Simulation summary

vdW-DF3-opt2 run on ZnCaBa in #129 finished: V/N = 34.3 A^3/atom
optB88-vdW run on SnZr3 in #221 finished: V/N = 22.2 A^3/atom [expt.: SnZr3 (Pm-3n): volume 22.31 Å³/atom (diffraction)]
r2SCAN run on V2GaAlO8 in #12 finished: V/N = 11.1 A^3/atom
PBEsol run on Cu2ScCaSi2 in #164 finished: V/N = 17.1 A^3/atom
rev-vdW-DF2 run on Zr2HfS6 in #162 finished: V/N = 22.2 A^3/atom
LAK run on β-MoB finished: V/N = 10.6 A^3/atom [expt.: MoB (I41/amd): volume 10.23 Å³/atom (diffraction)]
r2SCAN+D4 run on Ca2LaAgF8 in I4/mmm finished: V/N = 14.5 A^3/atom
PET-MAD-S 1.6 (machine-learned potential) run on Zn5BeSe6 in #156 finished: V/N = 21.9 A^3/atom
PBEsol run on Zn3BeO4 in #115 finished: V/N = 10.4 A^3/atom
r2SCAN+D3(BJ) run on Sc2Br4ICl in Cm finished: V/N = 31.3 A^3/atom
HSE06 run on zinc-blende SiGe in F-43m, +1.2% uniaxial strain along [001] finished: V/N = 21.5 A^3/atom
HSE12s run on MgBaB2O5 in #5, (100) in-plane biaxial strain of -0.5% finished: V/N = 13.0 A^3/atom
PET-OMat-S (machine-learned potential) run on RhAgCs2Cl6 in #225 finished: V/N = 27.5 A^3/atom
PBEsol run on rock-salt CaTe finished: V/N = 31.3 A^3/atom [expt.: volume 31.93 Å³/atom (diffraction)]
r2SCAN run on L12 ZrIr3 in Pm-3m finished: V/N = 15.5 A^3/atom [expt.: volume 15.33 Å³/atom (diffraction)]
BEEF-vdW run on AlPd2Pt in #140 finished: V/N = 15.2 A^3/atom
r2SCAN run on Sn2GeSi2 in #166, (0001) in-plane biaxial strain of +1.6% finished: V/N = 26.9 A^3/atom
EAM (force field) run on W5TaTi2 in #12 finished: V/N = 16.5 A^3/atom
rSCAN run on ZrTe in P-6m2, +0.8% biaxial strain in the (10-10) plane finished: V/N = 24.4 A^3/atom [expt.: unstrained ZrTe (P-6m2): volume 23.68 Å³/atom (diffraction)]
PBEsol run on HfZr3In2 in P-3m1 finished: V/N = 21.5 A^3/atom
SevenNet-l3i5 (machine-learned potential) run on SnRhZrLi in #216, (001) in-plane biaxial strain of -0.75% finished: V/N = 17.0 A^3/atom
SOGGA run on Ga6HfTi in #123 finished: V/N = 15.7 A^3/atom
r2SCAN run on Co3Si in #194, (10-10) in-plane biaxial strain of +2% finished: V/N = 10.4 A^3/atom
HSE06 run on AgTi2H2 in #139 finished: V/N = 11.0 A^3/atom
optB88-vdW run on B2 AgLa finished: V/N = 27.6 A^3/atom [expt.: volume 26.58 Å³/atom (diffraction)]
HSE06 run on CdThNAs in #166, uniaxially strained by -1.5% along [11-20] finished: V/N = 20.7 A^3/atom
MACE-MPA-0 (machine-learned potential) run on Zn3PdCa2 in #166 finished: V/N = 19.7 A^3/atom
PBEsol run on Zn3Ag3Pd2CoSc3 in #44 finished: V/N = 15.7 A^3/atom
HSE06 run on VCsOCl4 in #5 finished: V/N = 30.4 A^3/atom
PET-OMat-S (machine-learned potential) run on sphalerite-type CdTe finished: V/N = 36.4 A^3/atom [expt.: volume 34.01 Å³/atom (diffraction)]
HSE06 run on GaLaOSe2 in #39 finished: V/N = 21.7 A^3/atom
PBEsol run on KRbCa2AsSb in P4mm finished: V/N = 36.1 A^3/atom